First-principles data

DFT-PBEsol predicts that InP in No. 36 has a Hill shear modulus of 31.81 GPa, a VRH Young's modulus of 82.36 GPa, an isotropic Poisson ratio (VRH) of 0.295, a polycrystalline longitudinal sound velocity of 4.780 km/s, a polycrystalline transverse sound velocity of 2.579 km/s and a θ_D from the mean sound velocity of 291.9 K. Experimentally, InP (F-43m) has a shear modulus of 34.3 GPa (isotropic average of measured elastic constants). Experimentally, InP (zincblende, F-43m) has a Young's modulus of 93.8 GPa (isotropic polycrystal average), a Poisson's ratio of 0.369 (300 K, stress and strain within {111} plane; derived from measured elastic constants, ultrasonic wave velocity), a longitudinal speed of sound of 5.13 km/s (300 K), a transverse speed of sound of 3.103 km/s (300 K, one of two shear modes) and a Debye temperature of 321 K (0 K).
PET-MAD-S 1.6 (machine-learned potential) predicts that PtCu2Nb in No. 123 has a Hill shear modulus of 32.19 GPa, a VRH Young's modulus of 90.93 GPa, a C11 of 223.7 GPa, a C12 of 199.1 GPa, a C13 of 151.8 GPa and a C33 of 171.3 GPa.
MACE-MPA-0 (machine-learned potential) gives ZrZnSn in P63/mmc (remark: doubtful: it relaxed to a cell whose proportions differ from the given one's by over 8%) a Hill shear modulus of 44.24 GPa, a VRH Young's modulus of 114.3 GPa, an isotropic Poisson ratio (VRH) of 0.292, a polycrystalline longitudinal sound velocity of 4.423 km/s, a polycrystalline transverse sound velocity of 2.397 km/s and a θ_D from the mean sound velocity of 294.4 K.
PET-MAD-S 1.6 (machine-learned potential) predicts that PbSrSe2 in No. 166 has a Hill shear modulus of 28.73 GPa, a VRH Young's modulus of 71.54 GPa, a C11 of 82.06 GPa, a C12 of 24.31 GPa, a C13 of 33.41 GPa and a C33 of 74.29 GPa.
DFT-PBEsol gives KAuS2 in Pmmm a Hill shear modulus of 9.35 GPa, a VRH Young's modulus of 25.27 GPa, an isotropic Poisson ratio (VRH) of 0.351, a polycrystalline longitudinal sound velocity of 2.899 km/s and a polycrystalline transverse sound velocity of 1.391 km/s.
PET-OMat-S (machine-learned potential) predicts that HfSi2GeO8 in No. 35 has a Hill shear modulus of 137.1 GPa, a VRH Young's modulus of 342.2 GPa, an isotropic Poisson ratio (VRH) of 0.248, a polycrystalline longitudinal sound velocity of 8.077 km/s, a polycrystalline transverse sound velocity of 4.675 km/s and a θ_D from the mean sound velocity of 726.8 K.
DFT (LDA) gives Pb2AlTaO6 in Fm-3m a Hill shear modulus of 104.7 GPa, a VRH Young's modulus of 268.0 GPa, a C11 of 326.0 GPa, a C12 of 141.9 GPa and a C44 of 114.0 GPa.
PBEsol+D3 gives MgCaSi in No. 216 a Hill shear modulus of 32.43 GPa, a VRH Young's modulus of 79.31 GPa, a C11 of 104.3 GPa, a C12 of 19.31 GPa and a C44 of 27.04 GPa.
HISS predicts that Co3HfB in No. 221 has a Hill shear modulus of 133.0 GPa, a VRH Young's modulus of 341.4 GPa, a C11 of 503.2 GPa, a C12 of 143.0 GPa, a C44 of 108.3 GPa and an isotropic Poisson ratio (VRH) of 0.284.
SevenNet-0 (machine-learned potential) predicts that ZnCa2Te2S in No. 71 has a Hill shear modulus of 20.55 GPa, a VRH Young's modulus of 53.31 GPa, an isotropic Poisson ratio (VRH) of 0.297, a polycrystalline longitudinal sound velocity of 4.072 km/s, a polycrystalline transverse sound velocity of 2.189 km/s and a θ_D from the mean sound velocity of 239.8 K.
DFT-PBEsol gives Al2SeSTe in No. 9 a Hill shear modulus of 18.39 GPa, a VRH Young's modulus of 44.69 GPa, an isotropic Poisson ratio (VRH) of 0.215, a polycrystalline longitudinal sound velocity of 3.706 km/s and a polycrystalline transverse sound velocity of 2.233 km/s.
DFT-PBEsol gives Sr3Ca5N4F4 in Cm a Hill shear modulus of 36.01 GPa, a VRH Young's modulus of 90.47 GPa, an ω_max(Γ) of the simulation cell of 492.1 cm⁻¹, an excess enthalpy over a mechanical mixture of Fd-3m Sr2NF and Fd-3m Ca2NF of 19.80 meV/atom, an isotropic Poisson ratio (VRH) of 0.256 and a polycrystalline longitudinal sound velocity of 5.423 km/s.